revPBE predicts that pyromorphite (lead chloride phosphate) has an electronic dielectric constant of 4.12. DFT-LDA gives phenacite (beryllium orthosilicate) an electronic dielectric constant of 2.90. r2SCAN0 gives γ-CuBr in F-43m an electronic dielectric constant of 3.96. As measured, it has an electronic permittivity of 4.06. r2SCAN meta-GGA predicts that Ba<sub>4</sub>NaO<sub>12</sub>Sb<sub>3</sub> in Im-3m has an electronic dielectric constant of 3.98. HSE06 hybrid DFT gives spinel CdCr2S4 in Fd-3m (on the r2SCAN+D3 structure) (remark: on the structure from r²SCAN+D3) an electronic dielectric constant of 7.33. Experimentally, CdCr2S4 (Fd-3m) has an electronic permittivity of 7.6 (polycrystal, 295 K, far-infrared spectra). r2SCAN+rVV10 predicts that KI (potassium iodide) in Fm-3m has an electronic dielectric constant of 2.80. As measured, KI (Fm-3m) has an electronic permittivity of 2.69 (rock-salt, square of optical refractive index). HSE06 hybrid DFT gives fergusonite lanthanum orthoniobate in C2/c an electronic dielectric constant of 4.03. HSE06+D3 gives double perovskite InNbO<sub>6</sub>Sr<sub>2</sub> in P2<sub>1</sub>/c an electronic dielectric constant of 4.09. r2SCAN meta-GGA predicts that Bi4Si3O12 in I-43d (on the r2SCAN+rVV10 structure) has an electronic dielectric constant of 3.98. HSE06 hybrid DFT predicts that layered perovskite strontium pyroniobate in Cmc2<sub>1</sub> has an electronic dielectric constant of 4.07. r2SCAN meta-GGA gives tetragonal strontium tungsten oxide an electronic dielectric constant of 3.34. revPBE predicts that Ag2MoO4 in Fd-3m has an electronic dielectric constant of 4.74.